HfRhCuZn in I-4m2 by DFT (r2SCAN) => N(E) within ~0.2 eV of E_F 0.351 states/eV per atom, ⟨v_F⟩ 2.780 10⁵ m/s, Drude plasma energy ħω_p averaged over directions 2.499 eV, basal-plane Drude plasma energy ħω_p 2.896 eV, Drude ħω_p (c-axis component) 1.402 eV, bulk resistivity × MFP, directional mean 36.08 10⁻¹⁶ Ω m²
Mg2Cu3P in R-3m, on the lattice of Mg2Cu3As by DFT (PBEsol) => lowest Γ-point phonon frequency excluding acoustic modes (imaginary reported as negative) 86.63 cm⁻¹
cubic MgZn3O4 in P-43m, No. 215, uniaxial [001] strain of -1.5% by hybrid DFT (HSE06) => calculated electronic band gap 3.01 eV [measured: MgZn3O4 (alloy, P63mc): band gap = 3.83 eV (film, optical absorption)]
B20 CrSi by hybrid DFT (HSE06) => N(E) within ~0.2 eV of E_F 0.508 states/eV per atom
trigonal BaTiP2S8 in P-3, No. 147, (0001) plane strained biaxially by +1.5% by vdW-DF-C09 => calculated lowest direct band-gap energy E_dir 0.859 eV
ZrRu2Zn in P4/mmm by HSE12s (remark: without LO-TO splitting) => highest-frequency Γ mode without LO–TO splitting 237 cm⁻¹
tetragonal Pt5AlSn in P4/mmm, No. 123 by hybrid DFT (HSE06) => elastic tensor component C33 270.1 GPa, elastic tensor component C44 97.78 GPa, Poisson's ratio (Hill) 0.332, polycrystalline longitudinal elastic wave velocity v_l 4.344 km/s, S-wave velocity of the polycrystalline material 2.177 km/s, Debye temperature from elastic constants 285.0 K
trigonal CaCo2O6 in P-31m, No. 162, uniaxial [11-20] strain of +1.5% by hybrid DFT (HSE06) (remark: doubtful: the cells may be in different spin or electronic states, so their differences needn't come from the stated change) => volume 11.3 Å³/atom
tetragonal AgAlS2 in P42/m, No. 84 by TPSS => volume 30.9 Å³/atom [measured: AgAlS2 (P3m1): volume = 18.14 Å³/atom (diffraction)]
orthorhombic Ta3Ru4Cu in Pmmm, No. 47, uniaxial [001] strain of +4.5% by r2SCAN+SOC => N(E) within ~0.2 eV of E_F 0.313 states/eV per atom, E_strained − E_unstrained 23.36 meV per atom, uniaxial stress σ (positive in tension) 11.07 GPa
monoclinic Hg4Zn2SeTe5 in Cm, No. 8 by HISS => calculated electronic band gap 0.73 eV
orthorhombic BaPb3SbSe2Br in Immm, No. 71 by DFT (LDA) (remark: doubtful: it includes the strain energy of another functional's geometry) => ΔE_mix vs. I4/mmm Ba4SbSe2Br and I4/mmm Pb4SbSe2Br 21.82 meV per atom
TiCoAgCu in P4mm by PET-OMat-S (machine-learned potential) => lowest Γ-point phonon frequency excluding acoustic modes (imaginary reported as negative) 120.6 cm⁻¹
cubic MgScIrSi in F-43m, No. 216 by DFT (PBEsol) => lowest Γ-point phonon frequency excluding acoustic modes (imaginary reported as negative) 151.1 cm⁻¹, lattice thermal conductivity (κ_xx + κ_yy + κ_zz)/3 at room temperature 3.783 W/m·K, direction-averaged lattice contribution to the thermal conductivity at room temperature with every element isotopically pure 3.816 W/m·K
hexagonal CoB2 in P63/mmc, No. 194 by HSEsol => N(E) within ~0.2 eV of E_F 0.253 states/eV per atom
alpha-MoCl3 by rev-vdW-DF2 => net magnetic moment μ 0.00 μ_B/atom
HfSiGe2O8 in C2/m by AM05 => hole conductivity effective mass (directional harmonic mean) 1.584 m_e
trigonal ZrTi2SSe5 in P3m1, No. 156, same cell size and shape as ZrSn2SSe5 by r2SCAN+rVV10 => calculated electronic band gap 0.30 eV
orthorhombic GeS in Cmcm, No. 63 by r2SCAN+rVV10 => mass density 3.631 g/cc, average distance from each atom to its closest neighbor 2.239 angstrom, unit-cell parameter a 3.429 angstrom, b-axis length 13.48 angstrom, length of lattice vector c 4.142 angstrom, ⟨d⟩ from the S site to its 2 NNs 2.239 angstrom [measured: GeS (amorphous): density = 3.31 g/cm³]
cubic BaSrAuAg in F-43m, No. 216 by DFT (PBEsol) => calculated electronic band gap 0.00 eV
Cs3AuI2 in I4/mmm by DFT (PBEsol) => volume 52.7 Å³/atom
tetragonal MgZrZn in P4/nmm, No. 129, (001) biaxial strain, ε_∥ = +3.6%, ε_⊥ = 0 by PET-MAD-S 1.6 (machine-learned potential) (remark: doubtful: it relaxed to a cell whose proportions differ from the given one's by over 8%) => E_strained − E_unstrained 21.74 meV per atom, average in-plane stress (tensile positive) 4.610 GPa
orthorhombic Al4AsSb3 in Amm2, No. 38 by TASK => calculated electronic band gap 1.62 eV
cubic CaCu in Pm-3m, No. 221 by r2SCAN+rVV10 => volume 21.7 Å³/atom
ilmenite NiTiO3 in R-3, -0.5% uniaxial strain along [0001] by DFT (PBEsol) (remark: not the ground state) => lowest Γ-point phonon frequency excluding acoustic modes (imaginary reported as negative) 195.7 cm⁻¹
monoclinic Ba2CN2BrI in Cm, No. 8, at 1.5 GPa by DFT (PBEsol) (remark: without LO-TO splitting) => highest-frequency Γ mode without LO–TO splitting 1996 cm⁻¹
AgPF6 in Fm-3m by PET-MAD-S 1.6 (machine-learned potential) => volume 16.8 Å³/atom
monoclinic RbNaIn2Br4 in P2/m, No. 10, same cell size and shape as KNaIn2Br4 by DFT (r2SCAN) => average electronic part of the relative permittivity 3.751, long-wavelength index of refraction (isotropic average) 1.937
rhombohedral Zr2SbS in R3m, No. 160 by optB86b-vdW => N(E) within ~0.2 eV of E_F 0.602 states/eV per atom, ⟨v_F⟩ 4.810 10⁵ m/s
tetragonal Zr3Pd2Zn in P4mm, No. 99 by MACE-MPA-0 (machine-learned potential) (remark: without LO-TO splitting) => highest-frequency Γ mode without LO–TO splitting 212 cm⁻¹
LaPtI in P-3m1, +1.5% biaxial strain in the (0001) plane by M06-SX => calculated lowest direct band-gap energy E_dir 1.466 eV
CdSe in Fm-3m, -1% biaxial strain in the (001) plane by DFT (PBEsol) => volume 22.0 Å³/atom [measured: unstrained CdSe (P63mc): volume = 28.05 Å³/atom (diffraction)]